## PtTaSe₄ (P2/m, No. 10), P = 6 GPa
PBE+D3(BJ) results
density of states within about 0.2 eV of the Fermi level: 0.587 states/eV per atom

## Pb₂TiBeSr (P4/nmm, No. 129), (001) plane strained biaxially by +1.5%
DFT (PBEsol) results
spin polarisation near the Fermi level: -7.44 %

## In₃Ag₇ (P3m1, No. 156), (0001) plane strained biaxially by -2.25%
DFT (LDA) results
volume: 17.7 Å³/atom

## CuKBrI (R3m, No. 160), P = 1.5 GPa
DFT (PBE) results
volume: 29.4 Å³/atom

## cuprite (Cu₂O), +1.5% uniaxial deformation along [111]
rigid-ion Morse (force field) results
volume: 13.0 Å³/atom
measured: unstrained Cu2O (Pn-3m): volume = 12.96 Å³/atom (diffraction)

## ZnHgCd₂S₄ (P3m1, No. 156)
DFT (PBE) results
elastic Debye temperature: 216.9 K

## Zr₂CN (C2/m, No. 12), (001) plane strained biaxially by +3.6%
AM05 results
density of states within about 0.2 eV of the Fermi level: 0.272 states/eV per atom
energy relative to the unstrained cell: 50.95 meV/atom
mean in-plane stress, positive in tension: 17.11 GPa

## SnSiO₄ (Cmmm, No. 65), (010) plane strained biaxially by +1.2%
GW (G0W0 from PBE) results
calculated band gap: 3.80 eV

## ReSnS₄ (P3m1, No. 156)
rev-vdW-DF2 results
density of states within about 0.2 eV of the Fermi level: 0.435 states/eV per atom
spin polarisation near the Fermi level: 71.72 %
largest spin moment on one atom: 0.769 μB

## Al₄Se₃S (P3m1, No. 156)
r²SCAN+D3(BJ) results
remark: doubtful: it includes the strain energy of another functional's geometry
formation energy: -0.87 eV/atom

## WTiN₂ (P-6m2, No. 187), (0001) plane strained biaxially by -1%
SevenNet-l3i5 (machine-learned potential) results
remark: doubtful: it relaxed to a cell whose proportions differ from the given one's by over 8%
energy relative to the unstrained cell: 2.789 meV/atom
mean in-plane stress, positive in tension: -4.483 GPa

## Al₁₀NbTa (P312, No. 149), (0001) plane strained biaxially by +0.75%
DFT (PBE) results
energy relative to the unstrained cell: 0.683 meV/atom
mean in-plane stress, positive in tension: 1.129 GPa